r2SCAN+rVV10 predicts that Tl2HgPtBr6 (Fm-3m) has a volume of 31 Å³ per atom. r2SCAN+rVV10 predicts that C2H5Cd2N5O8S2 (P-1) has a volume of 10 Å³ per atom. Measurements on C2H5Cd2N5O8S2 (P-1) find a volume of 10.57 Å³/atom (293 K, diffraction). r2SCAN+U predicts that CeNp3O8 (Cmmm) has a volume of 13 Å³ per atom. r²SCAN gives PdAu3F9 (Cc) a volume of 16 Å³ per atom. r2SCAN+U gives PbIn2UBr8 (P-1) a volume of 39 Å³ per atom. r²SCAN gives TiTaSbO6 (P-31c) a volume of 12 Å³ per atom. r2SCAN+rVV10 gives RbTiIBr4 (C2/m) a volume of 39 Å³ per atom. r2SCAN+rVV10 predicts that Rb2Pb3Br8 (C2/m) has a volume of 41 Å³ per atom. r²SCAN gives NaYCr2O8 (I-4m2) a volume of 13 Å³ per atom. r²SCAN predicts that Ca3Pd8Ag (R3m) has a volume of 18 Å³ per atom. r²SCAN predicts that Sr3CaRh (Ima2) has a volume of 40 Å³ per atom. r²SCAN gives TaNbWMo (F-43m) a volume of 17 Å³ per atom. r²SCAN gives Ba2CaGa2 (R-3m) a volume of 34 Å³ per atom. r²SCAN gives RhCu8Zn6 (R-3) a volume of 13 Å³ per atom. r²SCAN gives Ba4Au9In13 (P-6m2) a volume of 25 Å³ per atom. r²SCAN gives TiTa2Nb2 (C2/m) a volume of 18 Å³ per atom. r²SCAN predicts that SrSn2 (Fd-3m) has a volume of 30 Å³ per atom. r2SCAN+U gives Mn2V3W(PO4)6 (P1) a volume of 12 Å³ per atom. r²SCAN predicts that YNiCu (P-6m2) has a volume of 18 Å³ per atom. r2SCAN+rVV10 predicts that Ba2SnBi2 (Cmc21) has a volume of 40 Å³ per atom. r²SCAN gives Ba8Sr2Ga (C2/m) a volume of 58 Å³ per atom. r²SCAN predicts that Cr3Ni3Rh2 (Immm) has a volume of 12 Å³ per atom. r²SCAN predicts that NbMnCo2 (Fm-3m) has a volume of 13 Å³ per atom. r²SCAN gives FeNi3Al (C2/m) a volume of 11 Å³ per atom.